Calculated properties

zinc-blende AlP(1 1 0) surface, 3.9 Å thin film
functional: PBE+D3(BJ)
ionization energy: 5.9 eV

ThO₂ in I4/mmm, point defect N_{O}, doped at 1 in 16, biaxially strained by -2% in the (001) plane
functional: r²SCAN+D3(BJ)-ATM
net spin moment of the cell: 1 μB
largest spin moment on one atom: 0.619 μB

MoSSe in Cm, 2D slab, 2-layer stack
functional: r²SCAN+D3(BJ)
remark: doubtful
electron affinity: 4.2 eV

MoVS₄ in Pmma
functional: DFT (r2SCAN)
remark: doubtful
density of states within about 0.4 eV of the Fermi level: 0.443 states/eV per atom

CsRbO₆Cl₂ in R3m, point defect I_{Cl} (site 2 of 2), sublattice concentration 1/6
functional: DFT (PBE)
theoretical widest gap near the Fermi level: 4.430 eV
theoretical gap between filled and empty levels: 4.430 eV

ordered CdS₀.₅Se₀.₅ in Pmc2₁
functional: HSE06@PBE
theoretical smallest direct gap: 1.744 eV

ordered Si₀.₅Ge₀.₂₅Sn₀.₂₅(112̄0) surface in P3m1, H-passivated thin film, t = 4.1 Å
functional: DFT (r2SCAN)
distance between the film's outermost nuclei other than H: 2.131 Å
shortest distance between two atoms other than H: 2.381 Å

ordered Ta₀.₃₇₅Nb₀.₆₂₅ in Pmmm
functional: optB88-vdW
formation energy: 0.0 eV/atom

Si2CGe in Pmn21, (100) surface, 12.4 Å film
functional: DFT (r2SCAN)
theoretical smallest direct gap: 0.499 eV

YAlO₃(112̄0) surface in R3̄c, 7.9 Å thin film
functional: HSE06@PBE
theoretical smallest direct gap: 5.659 eV

ordered Ta₀.₂₅Nb₀.₇₅P in P1, point defect Hf_{Nb} (site 1 of 3), sublattice concentration 1/9
functional: DFT (PBE)
lattice constant a: 3.351 Å
lattice constant b: 6.217 Å
lattice constant c: 6.703 Å
mean distance from the doped site to its 6 nearest neighbours: 2.588 Å
change in volume per atom: 1.107 %

B1 AlN(0 0 1) surface, 12.2 Å thin film
functional: hybrid DFT (HSE06)
electron affinity: 1.2 eV
lab value: AlN (wurtzite, P63mc): electron affinity 1.9 eV (298 K)

Rb₂ZrF₆ in P3̄m1
functional: PW91
formation energy: -3.7 eV/atom

Ga₂AlAs₃(112̄0) surface in P3m1, 6.0 Å thin film
functional: DFT (LDA)
ionization energy: 5.2 eV

SnSi₆Ge₇ in R3, point defect Bi_{Ge} (site 3 of 3), sublattice concentration 1/21
functional: DFT (PBEsol)
substitution energy: 1.5 eV

ZrN in I4/mmm, point defect Hf_{Zr}, doped at 1 in 16, biaxially strained by +3% in the (001) plane
functional: DFT (PBEsol)
density of states within about 0.4 eV of the Fermi level: 0.330 states/eV per atom

SrSnN₂(1 0 0) surface in P4/nmm, 8.0 Å thin film
functional: DFT (PBEsol)
electron affinity: 3.6 eV

NiCu₅, slab cut parallel to the (010) plane, roughly 11 Å in thickness, outermost Cu sites occupied by Au
functional: PW91
theoretical band gap: 0.0 eV

MoPt2-type VPt₂(0 1 0) surface, 9.4 Å thin film
functional: SevenNet-l3i5 (machine-learned potential)
surface energy: 2.0 J/m2

AlB₃P₂As₂ in R3m
functional: PBE+D3(BJ)
mean electron effective mass: 0.34 m_e

InI(0 0 1) surface in Cmcm, 9.3 Å thin film
functional: DFT (PBEsol)
theoretical band gap: 1.6 eV

ScAlN2 in P-3m1, Ti substituting for Sc (site 1 of 2), 1 in 12
functional: DFT (PBE)
remark: doubtful
net spin moment of the cell: 0.183 μB
largest spin moment on one atom: 0.039 μB

CdZnSSe in R3m, neutral S vacancy, 28-atom cell
functional: HSE06@PBE
theoretical widest gap near the Fermi level: 2.675 eV
theoretical gap between filled and empty levels: 2.675 eV
lab value: Cd0.5Zn0.5S0.5Se0.5 (wurtzite, P63mc): band gap 2.45 eV (film, 300 K, optical transmission)

VNbO₄(1 0 0) surface in Imm2, 4.0 Å thin film
functional: DFT (PBE)
largest spin moment on one atom: 1.593 μB

rutile SnO2 in P42/mnm, N substituting for O, under +2% of biaxial strain in the (001) plane, 1 in 16
functional: DFT (LDA)
remark: doubtful: it includes the strain energy of another functional's geometry
substitution energy: 4.2 eV

2H-SiC in P6₃mc, point defect Fe_{Si}, sublattice concentration 1/18
functional: DFT (r2SCAN)
lattice constant a: 3.081 Å
lattice constant c: 5.071 Å
mean distance from the doped site to its 4 nearest neighbours: 1.980 Å
change in volume per atom: 0.882 %

zinc-blende Si₀.₅Ge₀.₅(1 1 0) surface, H-passivated thin film, t = 17.7 Å
functional: LAK
ionization energy: 4.7 eV

WRh₃(0001) surface in P6₃/mmc, 8.8 Å thin film
functional: DFT (PBE)
mean distance to the nearest neighbour: 2.599 Å
distance between the film's outermost nuclei: 6.543 Å
shortest distance between two atoms: 2.588 Å

NbGeSb in P4/nmm, (100) surface, 9.2 Å film
functional: DFT (PBEsol)
work function: 4.4 eV

LiAsSe2 in C2/m, (110) surface, 16.2 Å film
functional: DFT (PBEsol)
theoretical band gap: 0.3 eV
lab value: bulk LiAsSe2 (Cc): band gap 1.11 eV (powder)

Ga4SeS3 in Cm, sheet, 3 layers
functional: r²SCAN+D3(BJ)
mean electron effective mass: 0.24 m_e

GaAl4P5 in Cm, neutral Cu interstitial, 30-atom cell
functional: DFT (PBEsol)
theoretical widest gap near the Fermi level: 1.344 eV
theoretical gap between filled and empty levels: 0.000 eV